Computed values

Mg2CdO3 [P-3m1] by HSE -> calculated minimum direct band gap 3.81 eV, calculated energy gap including spin-orbit interaction 3.64 eV
Sr3SeO6 [R-3, no. 148] by HSE -> calculated minimum direct band gap 4.95 eV
Li2CdGeS4 [Pmn2_1, no. 31] by HSE -> calculated minimum direct band gap 3.46 eV, calculated energy gap including spin-orbit interaction 3.45 eV [observed: optical gap = 3.15 eV (powder, direct, diffuse reflectance), band gap = 3.05 eV (powder, diffuse reflectance)]
Na2TlGdCl6 [P2_1, no. 4] by HSE -> calculated minimum direct band gap 5.47 eV
Cu3SbSe3 [Pnma] by HSE -> calculated minimum direct band gap 1.52 eV, calculated energy gap including spin-orbit interaction 1.27 eV [observed: band gap = 0.95 eV (powder, 295 K, optical absorption edge)]
NaYMgWO6 [P21] by r²SCAN -> calculated minimum direct band gap 4.05 eV
HoMoO4Br [C2/m, no. 12] by HSE (remark: 4f levels left out) -> calculated minimum direct band gap 2.91 eV, calculated energy gap including spin-orbit interaction 2.50 eV
K2MgZnF6 [P4/mmm] by HSE -> calculated minimum direct band gap 8.29 eV
BiScTe3 [R3m, no. 160] by HSE -> calculated minimum direct band gap 1.47 eV
Cd4ZnS5 [R3m, no. 160] by HSE -> calculated minimum direct band gap 2.23 eV, calculated energy gap including spin-orbit interaction 2.20 eV
MgHgSe2 [P-4m2, no. 115] by HSE -> calculated minimum direct band gap 1.51 eV
CsYCdSe3 [Cmcm, no. 63] by HSE06+D3 -> calculated minimum direct band gap 3.19 eV, calculated energy gap including spin-orbit interaction 2.96 eV, theoretical density 5.32 g/cm3, E_hull (compound itself excluded from the hull) 0 meV atom⁻¹ [observed: optical gap = 2.54 eV (for light along the 11.1 Å axis, at an unstated temperature, by optical absorption, on a single crystal), density = 5.114 g/cm³ (orthorhombic, 153 K, calculated from X-ray cell)]
Ca2BiScO6 [P2_1/c, no. 14] by HSE -> calculated minimum direct band gap 4.10 eV, calculated energy gap including spin-orbit interaction 3.95 eV, theoretical density 5.59 g/cm3, E_hull (compound itself excluded from the hull) -20 meV atom⁻¹
scheelite-type EuMoO4 by HSE -> calculated minimum direct band gap 0.89 eV
SrSeO3 [P2_1/m, no. 11] by HSE -> calculated minimum direct band gap 5.22 eV, theoretical density 4.59 g/cm3, E_hull (compound itself excluded from the hull) -118 meV atom⁻¹
MgSO4 [Cmcm] by HSE -> calculated minimum direct band gap 7.87 eV